{"compound": "TiAs2", "space_group": "Pnnm", "method": "DFT (PBEsol)", "volume per atom [Å³/atom]": 17}
{"compound": "BaZn2O3", "space_group": "Cmc2_1", "method": "DFT (r2SCAN)", "volume per atom [Å³/atom]": 15}
{"compound": "Sc3Zr", "space_group": "Pm-3m", "method": "DFT (r2SCAN)", "volume per atom [Å³/atom]": 24}
{"compound": "NiV11O18", "space_group": "P1", "method": "DFT (r2SCAN)", "volume per atom [Å³/atom]": 10}
{"compound": "MoMn2B4", "space_group": "Immm", "method": "DFT (r2SCAN)", "volume per atom [Å³/atom]": 9}
{"compound": "NiS2O6F2", "space_group": "P-3", "method": "r²SCAN+U", "volume per atom [Å³/atom]": 13}
{"compound": "B2 MnZn", "method": "DFT (r2SCAN)", "volume per atom [Å³/atom]": 14, "experiment": "volume = 14.47 Å³/atom (diffraction)"}
{"compound": "Ba6IrPd2", "space_group": "Pnnm", "method": "DFT (r2SCAN)", "volume per atom [Å³/atom]": 44}
{"compound": "ordered LiBa0.5Sr0.5H3", "space_group": "Fm-3m", "method": "hybrid DFT (HSE06)", "volume per atom [Å³/atom]": 12}
{"compound": "Ra4Zr3O10", "space_group": "I4/mmm", "method": "DFT (r2SCAN)", "volume per atom [Å³/atom]": 16}
{"compound": "Sr8Cu15InO16", "space_group": "C2/m", "method": "hybrid DFT (HSE06)", "volume per atom [Å³/atom]": 16}
{"compound": "LuNiGe2", "space_group": "Immm", "method": "DFT (r2SCAN)", "volume per atom [Å³/atom]": 17, "experiment": "volume = 16.95 Å³/atom (293 K, diffraction)"}
{"compound": "Ca7Pd8SnTe8O48", "space_group": "P-1", "method": "r²SCANh", "volume per atom [Å³/atom]": 13}
{"compound": "P2S7", "space_group": "P2_1/c", "method": "r²SCAN+rVV10", "volume per atom [Å³/atom]": 25}
{"compound": "HgInPSe", "space_group": "Pmn2_1", "method": "r²SCAN+rVV10", "volume per atom [Å³/atom]": 27}
{"compound": "Sc15RuGe32", "space_group": "Cm", "method": "DFT (r2SCAN)", "volume per atom [Å³/atom]": 18}
{"compound": "Hf3Si2", "space_group": "P4/mbm", "method": "r²SCAN+rVV10", "volume per atom [Å³/atom]": 18}
{"compound": "Sr23Ca8GaO32", "space_group": "P4/mmm", "method": "r²SCAN0", "volume per atom [Å³/atom]": 16}
{"compound": "Sc3TeS", "space_group": "P2_1/m", "method": "DFT (r2SCAN)", "volume per atom [Å³/atom]": 21}
{"compound": "Zn2CoTeO6", "space_group": "C2/c", "method": "r²SCAN+U", "volume per atom [Å³/atom]": 11}
{"compound": "BaPr2NiO5", "space_group": "Immm", "method": "r²SCAN+U", "volume per atom [Å³/atom]": 15, "experiment": "volume = 14.85 Å³/atom (diffraction)"}
{"compound": "kotoite (Mg3(BO3)2)", "method": "r²SCAN+rVV10", "volume per atom [Å³/atom]": 9, "experiment": "volume = 9.29 Å³/atom (diffraction)"}
{"compound": "SrIr4In2Ge4", "space_group": "I-42m", "method": "DFT (r2SCAN)", "volume per atom [Å³/atom]": 19}
{"compound": "AlSiTe", "space_group": "R-3m", "method": "DFT (r2SCAN)", "volume per atom [Å³/atom]": 28}